Calculated properties

La6WO12 (R-3) by r²SCAN+rVV10 -> V/N 15.9 Å3/atom
La17Sc6MoO36 (P1) by HSE06 -> calculated band gap 3.17 eV
chalcopyrite magnesium germanium diphosphide by the study of doping limits (r²SCAN+rVV10, against HSE06's band edges) -> upper limit of the Fermi level under n-type doping, measured down from the CBM 0.155 eV, VBM-referenced Fermi energy at the hole-doping limit 0.38 eV
barium fluosilicate (R-3m, no. 166) by r2SCAN -> V/N 13.1 Å3/atom; vs experiment: volume = 13.08 Å³/atom (diffraction)
intermetallic Li5Ir3 (Fmmm, no. 69) by r2SCAN -> V/N 13.5 Å3/atom
intermetallic ZrNiAl (P-62m, no. 189) by r²SCAN+rVV10 -> shear modulus μ 80 GPa, Young's modulus 203 GPa
Sc4InN3 (P63/mmc) by r2SCAN -> shear modulus μ 105 GPa, Young's modulus 253 GPa
B33 NiZr (Cmcm, no. 63) by r²SCAN+rVV10 -> B_0 151 GPa
Ta3Si2 (P4/mbm), (221) surface by r2SCAN -> electron work function 4.33 eV
InAg2BS4 (I-4, no. 82) by r2SCAN -> theoretical density 4.82 g/cm^3, energy relative to competing phases 23 meV/atom, cohesive energy 3.72 eV per atom
lithium cobalt tin oxide (Li2CoSnO4) (P2/m, no. 10) by r²SCAN+U -> magnetic moment 0.00 Bohr magnetons per atom
rubidium palladium oxide (RbPd3O6) (C2/m, no. 12), neutral vacant O site (Va_O) by r2SCAN -> change in net spin moment caused by a single vacancy 0.00 μ_B
lead-tin yellow type I (Pb2SnO4) (P4_2/mbc, no. 135) by r2SCAN -> calculated minimum direct band gap 2.77 eV
AgMg2InS4 (Pmn21) by HSE06 -> calculated minimum direct band gap 2.87 eV
Be2SnGeP4 (I-4) by HSE06 -> calculated minimum direct band gap 1.83 eV, theoretical density 3.73 g/cm^3, energy relative to competing phases 18 meV/atom
zirconium tungstate (P2_13, no. 198), As interstitial (As_i) by the study of a defect (r²SCAN, against HSE06's band edges) -> defect formation enthalpy at mid-gap E_F under the growth conditions most favourable to the defect 0.68 eV, interstitial E_f at E_F = E_g/2 (elemental chemical potential) 0.68 eV
TlSbCl4 (P2_1/c, no. 14) by G0W0 from r²SCAN (with r²SCAN's spin-orbit coupling added) -> calculated direct QP gap (G₀W₀+SOC) 5.07 eV, calculated offset of the smallest direct gap above the band gap in G0W0 with SOC 0.08 eV
platinum silver silicide (Pt5AgSi) (P4/mmm, no. 123), (112) facet by PBEsol -> electron work function 5.43 eV
(310)-oriented intermetallic Fe7Os surface (Im-3m, no. 229) by r2SCAN -> surface formation energy 2.64 J m⁻²
GaInSeS (R3m, no. 160) by r²SCAN+rVV10 -> theoretical density 4.84 g/cm^3, energy relative to competing phases 40 meV/atom, cohesive energy 3.54 eV per atom
yttrium gallium nitride (YGaN2) (Pna2_1, no. 33) by r2SCAN -> shear modulus μ 46 GPa, Young's modulus 126 GPa
Cd2Sn2Sb3P (C2) by r²SCANh -> formation energy per atom -0.11 eV per atom
intermetallic ThCu5In (Pnma, no. 62) by r2SCAN -> calculated band gap 0.00 eV
rubidium mercury tin telluride (Rb2HgSnTe4) (I-42m, no. 121), neutral vacant Hg site (Va_Hg) by r²SCAN+rVV10 -> change in net spin moment caused by a single vacancy 0.00 μ_B
Ir2Pd (P-3m1) by r2SCAN -> theoretical density 18.88 g/cm^3, energy relative to competing phases 75 meV/atom, cohesive energy 6.04 eV per atom, density of states at the Fermi energy 1.20 per eV per atom
cadmium pyroborate (P-1, no. 2) by r2SCAN -> magnetic moment 0.00 Bohr magnetons per atom
monoclinic perovskite bismuth scandium oxide, Ni interstitial (Ni_i) by the study of a defect (r²SCAN, against HSE06's band edges) -> defect formation enthalpy at mid-gap E_F under the growth conditions most favourable to the defect 1.24 eV, interstitial E_f at E_F = E_g/2 (elemental chemical potential) 1.05 eV
(001)-oriented Mo3ZrB2C2 surface (Amm2, no. 38) by RPBE -> ΔE_ads of undissociated N2 at the RPBE level -0.20 eV
BaSn3S4 (Cm) by r²SCAN+rVV10 -> B_0 33 GPa
cadmium carbodiimide (R-3m, no. 166) by r²SCAN+rVV10 -> theoretical density 4.86 g/cm^3, energy relative to competing phases -27 meV/atom, cohesive energy 4.70 eV per atom
Bi2Ga4O9 (Pbam) by HSE06 -> calculated minimum direct band gap 4.22 eV, calculated E_g^SOC 4.04 eV; vs experiment: band gap = 2.75 eV (powder)
Cs2Ge2S5 (C2/c, no. 15) by r²SCAN+rVV10 -> V/N 31.1 Å3/atom; vs experiment: volume = 31.46 Å³/atom (294 K, diffraction)